SevenNet-l3i5 (machine-learned potential) gives ordered InP0.5Sb0.5 in P3m1 a polycrystalline shear modulus in the Voigt-Reuss-Hill approximation of 18.52 GPa, a polycrystalline Young's modulus (Hill) of 48.59 GPa, a c11 of 67.17 GPa, a c12 of 31.01 GPa, a c13 of 27.75 GPa and a c33 of 80.75 GPa.
MACE-MPA-0 (machine-learned potential) predicts that Co1 O4 Ti2 in Fd-3m has a polycrystalline shear modulus in the Voigt-Reuss-Hill approximation of 46.77 GPa, a polycrystalline Young's modulus (Hill) of 128.0 GPa, a c11 of 224.6 GPa, a c12 of 131.4 GPa, a c44 of 46.91 GPa and a polycrystalline Poisson's ratio ν (Hill average) of 0.369.
PET-OMAD-S (machine-learned potential) predicts that B1 PbSe has a polycrystalline shear modulus in the Voigt-Reuss-Hill approximation of 21.55 GPa, a polycrystalline Young's modulus (Hill) of 56.17 GPa, a c11 of 123.2 GPa, a c12 of 9.83 GPa, a c44 of 9.74 GPa and a polycrystalline Poisson's ratio ν (Hill average) of 0.303. As measured, PbSe (Fm-3m) has a shear modulus of 25.3 GPa (300 K, from measured sound speeds, ultrasonic pulse-echo), a Young's modulus of 65.2 GPa (300 K, from measured sound speeds, ultrasonic pulse-echo), a C11 of 117.8 GPa (cubic, single crystal, 298 K), a C12 of 19 GPa (cubic), a C44 of 15.53 GPa (cubic, single crystal, 298 K) and a Poisson's ratio of 0.291 (isotropic average of measured elastic constants).
PET-OMat-S (machine-learned potential) gives ordered Ga0.5Al0.5P0.5Sb0.5 in P3m1 a polycrystalline shear modulus in the Voigt-Reuss-Hill approximation of 31.56 GPa, a polycrystalline Young's modulus (Hill) of 80.16 GPa, a c11 of 106.0 GPa, a c12 of 40.44 GPa, a c13 of 26.92 GPa and a c33 of 122.0 GPa.